DFT results

wurtzite-kesterite Ag$_2$S$_4$SiZn, +3% biaxial strain in the (010) plane, other dimensions held by r2SCAN meta-GGA => calculated E$_{gap}$ 2.01 eV [experiment: unstrained Ag2S4SiZn (Pc): optical gap 3.28 eV (at an unstated temperature, by diffuse reflectance spectroscopy)]
rhombohedral perovskite AlBiO$_3$ by HSE06 hybrid DFT => calculated E$_{gap}$ 4.14 eV
Br$_3$ClPdTl$_2$ in Amm2 by HSE06 hybrid DFT => calculated E$_{gap}$ 2.04 eV
Al$_3$GaPSb$_3$ in Amm2 by r²SCAN+D3(BJ) (remark: doubtful: the gap is so narrow that the bands may be crossed or inverted) => calculated E$_{gap}$ 0.12 eV
Al$_5$AsGaP$_5$ in Cm, +1% biaxial strain in the (001) plane by r2SCAN meta-GGA => calculated E$_{gap}$ 1.81 eV
BaP in C2/m by vdW-DF2 => calculated E$_{gap}$ 0.18 eV
CdSeTeZn in I2$_1$2$_1$2$_1$, at 8 GPa by HSE06 hybrid DFT => calculated E$_{gap}$ 1.88 eV
AlCuNiZr in F-43m by HSE06 hybrid DFT => calculated E$_{gap}$ 0.00 eV